DFT results

RhAg7 (Fm-3m), Ag-site Zn (next to 12 Ag), dopant: Zn, 3.57%
functional: SOGGA
DOS near E_F (about ±0.4 eV): 0.429 states/eV per atom

Ba2CaRuO6 (Fm-3m)
functional: PBEsol+DMFT
remark: not the ground state
largest paramagnetic-state d-shell local moment at long times: 1.374 μB
maximum equal-time d-shell moment: 2.073 μB
ratio of the quasiparticle effective mass to the band mass: 2.157

MoFeRhNi (I-4m2), neutral antisite Fe on the Ni sublattice, 36-site supercell, all Δμ = 0 relative to the elemental phases
functional: SOGGA11
remark: doubtful: it includes the strain energy of another functional's geometry
formation energy E_f: 0.21 eV

ordered LaCd0.5Zn0.5AsO (P-4m2), O-site Se (site 1 of 2), 1/16 substitution
functional: HSEsol
computed largest eigenvalue gap in the neighborhood of the Fermi level: 1.529 eV
computed gap between the highest occupied and lowest unoccupied levels: 1.529 eV

Sn2Si3 (I-4m2), Bi substituting for Sn (site 2 of 3), 1 in 12
functional: r2SCAN meta-GGA
computed gap between the highest occupied and lowest unoccupied levels: 0.000 eV

ε-InSe, Se-site Rh (site 1 of 2), 1/16 substitution
functional: HSE06 hybrid DFT
computed largest eigenvalue gap in the neighborhood of the Fermi level: 0.977 eV
computed gap between the highest occupied and lowest unoccupied levels: 0.000 eV
measured: undoped InSe (P-6m2): band gap 1.31 eV (4 K, near-band-edge photoluminescence peak)

Ti5GaSb2 (I4/mcm), neutral Ga-on-Ti antisite (6-fold site), 32-atom cell, from the pure elements
functional: GGA-PBEsol
formation energy E_f: 1.33 eV

CsRbPdSe2 (Imm2)
functional: TM
remark: doubtful: it includes the strain energy of another functional's geometry
E_form: -0.91 eV per atom

ordered InGaS0.5Te2.5 (010) surface (Cm), film 6.2 angstroms in thickness
functional: HISS
remark: doubtful: the cells may differ in a second way, such as a distortion that only some of them made, so their differences needn't come from the stated change
electron affinity: 3.89 eV

Zr2TiTe6 (C2/m), free-standing 2D crystal, 1L
functional: DFT-LDA
E_form: -0.79 eV per atom

RbGeF2Cl (P21/m)
functional: GGA-PBEsol
remark: doubtful
directional harmonic mean hole mass ⟨1/m_h*⟩⁻¹: 0.835 m₀

BaGd2PdO5 (101) surface (P4/mbm), film 4.4 angstroms in thickness
functional: HSE06 hybrid DFT
computed electronic band gap: 2.42 eV

ordered Ga0.5Al0.5P0.5Sb0.5 (P-4m2), P-site S (next to 4 Al), 1/8 substitution
functional: mTASK
computed largest eigenvalue gap in the neighborhood of the Fermi level: 1.138 eV
computed gap between the highest occupied and lowest unoccupied levels: 0.000 eV

Fr5HF4 (I4/m)
functional: GGA-PBEsol
E_form: -2.06 eV per atom

RuCo2Cu (100) surface (I-4m2), film 3.5 angstroms in thickness
functional: HSE06 hybrid DFT
remark: doubtful
work function Φ: 4.51 eV

Ba2MgF6, (100) thin film, roughly 8 angstroms thick, using the ordered phase's crystallographic axes
functional: HSE06 hybrid DFT
ionisation energy: 8.71 eV